Simulation summary

B2O3 [No. 1] was studied in r²SCAN+rVV10, where its compression modulus equals 9 GPa. Experiment gives B2O3 (Cmc21) a bulk modulus of 169 GPa (powder, synchrotron X-ray diffraction in a diamond anvil cell).
Within r2SCAN, Sr2HfO3 [Immm] is found to have a compression modulus of 98 GPa.
Rh3Sc3SiP2 [No. 189] was studied in r2SCAN, where its compression modulus equals 174 GPa.
NbTiMnN2 [No. 129] was studied in r2SCAN, where its compression modulus equals 228 GPa.